| Compound | Symmetry | Case | Theory | Remark | Result | experiment |
|---|---|---|---|---|---|---|
| Pb2MgSe2Te | Immm | - | DFT-r2SCAN | without LO-TO splitting | maximum zone-center phonon frequency (no LO-TO splitting) 175 1/cm | - |
| InB3Sb2As2 | Amm2 | - | DFT-r2SCAN | - | volume 19 Å^3/atom | - |
| AgNCO | Cmcm | -2% biaxial strain in the (100) plane | rVV10 | - | calculated Eg^dir 2.241 eV | - |
| In3GaP4 | Pm | - | r2SCANh | - | calculated Eg^dir 1.565 eV | In0.75Ga0.25P (P63mc): band gap 1.6 eV (nanostructure, 10 K, photoluminescence assigned to band-to-band emission) |
| Cu2In | Fd-3m | - | PBEsol+SOC | - | near-Fermi-level density of states (DOS, window half-width ≈ 0.2 eV) 0.240 states/eV per atom | - |
| Ni5AuSn6 | R-3 | - | PET-OMat-S (machine-learned potential) | - | lowest Γ-point phonon frequency excluding acoustic modes (imaginary reported as negative) 67.83 1/cm | - |
| Li2ZrCl6 | R-3 | - | optB88-vdW | without LO-TO splitting | maximum zone-center phonon frequency (no LO-TO splitting) 342 1/cm | - |
| In2Ga2AlP5 | I-4m2 | - | DFT-PBEsol | - | polycrystalline transverse sound velocity 3.166 km s⁻¹; θD from the mean sound velocity 373.6 K | - |
| TiNbAl6 | Cmmm | - | DFT-HSE06 | doubtful: it includes the strain energy of another functional's geometry | ΔEf -0.5 eV atom⁻¹ | - |
| zinc-blende BeO | - | +2% (110) biaxial strain | DFT (LDA) | - | calculated energy gap 6.5 eV | unstrained BeO (wurtzite, P63mc): band gap 10.6 eV |
| CdTaN2 | I4_1/amd | - | DFT-PBEsol | - | lowest Γ-point phonon frequency excluding acoustic modes (imaginary reported as negative) -85.21 1/cm | - |
| GaZn5 | P-3m1 | constrained to the GaAl5 lattice | DFT-PBEsol | - | c-axis resistivity–mean free path product 6.596 10⁻¹⁶ Ω m² | - |
| Ba2ScAsS6 | Fm-3m | - | DFT-r2SCAN | - | volume 24 Å^3/atom | - |
| BaCoNiAs2 | I-4m2 | - | DFT-PBEsol | - | total magnetic moment per atom 0.2 μ_B/atom | - |
| tetragonal ZrO2 | - | +2% [100] uniaxial strain | TM | - | volume 11 Å^3/atom | unstrained ZrO2 (P42/nmc): volume 11.13 Å³/atom (diffraction) |
| Hf2CN4 | P-3m1 | - | DFT-PBEsol | - | lowest Γ-point phonon frequency excluding acoustic modes (imaginary reported as negative) 113.8 1/cm | - |
| Sr2Ir2GaSi | P4mm | - | DFT-HSE06 | - | volume 23 Å^3/atom | - |
| CsBaCO3F | P-6m2 | - | DFT-r2SCAN | without LO-TO splitting | maximum zone-center phonon frequency (no LO-TO splitting) 1417 1/cm | - |
| NaSbO2 | C2/c | - | PBEsol+D3(BJ) | - | electron effective mass m* 0.43 mₑ | - |
| InGa3Al2P4As2 | Cm | - | DFT-PBEsol | - | ΔEf -0.4 eV atom⁻¹ | - |
| Li3SbSeS3 | Cm | - | DFT-PBEsol | - | polycrystalline transverse sound velocity 1.951 km s⁻¹; θD from the mean sound velocity 232.0 K | - |
| Hf4AsSnN2 | P-6m2 | - | PET-OMat-S (machine-learned potential) | - | modulus of rigidity (Hill average) 82.88 GPa; aggregate Young's modulus Y (VRH) 212.2 GPa; C11 240.6 GPa; C12 102.0 GPa; C13 122.7 GPa; C33 283.9 GPa | - |
| rock-salt ScP | Fm-3m | - | DFT (LDA) | without LO-TO splitting | maximum zone-center phonon frequency (no LO-TO splitting) 332 1/cm | - |
| SrZnCdF6 | P312 | +2% biaxial strain in the (0001) plane | CHGNet 0.3.0 (machine-learned potential) | - | elastic strain energy 2.520 meV per atom; mean in-plane stress (negative in compression) 1.264 GPa | - |
| rutile-type IrO2 | - | -1.2% (110) biaxial strain | DFT-PBEsol | - | near-Fermi-level density of states (DOS, window half-width ≈ 0.2 eV) 0.462 states/eV per atom; intraband plasma frequency ωp (isotropic average) 3.953 eV; product of resistivity and electron mean free path, averaged over directions 11.95 10⁻¹⁶ Ω m²; elastic strain energy 7.296 meV per atom; mean in-plane stress (negative in compression) -9.436 GPa | - |
| Hf3ZrC2N2 | P4mm | - | DFT-r2SCAN | - | volume 12 Å^3/atom | - |
| FrAgCu2TeSe | C2/m | 2 + 2 superlattice | DFT-PBEsol | doubtful | static dielectric constant 8 | - |
| HgZn5S4Te2 | Cm | - | r2SCAN+rVV10 | doubtful | hole effective mass mh* harmonically averaged over directions 0.360 mₑ | - |
| YIn2S3 | P-3m1 | on the lattice of YSc2S3 | DFT (LDA) | - | near-Fermi-level density of states (DOS, window half-width ≈ 0.2 eV) 0.520 states/eV per atom | - |
| CdGaSn2 | P4/mmm | - | optPBE-vdW | - | volume 25 Å^3/atom | - |
| Zr2CN | I4_1/amd | - | rVV10 | - | volume 13 Å^3/atom | - |
| Li7TaO6 | R3 | +2.4% biaxial strain in the (0001) plane, other dimensions held | DFT (LDA) | - | elastic strain energy 7.281 meV per atom; mean in-plane stress (negative in compression) 5.149 GPa | - |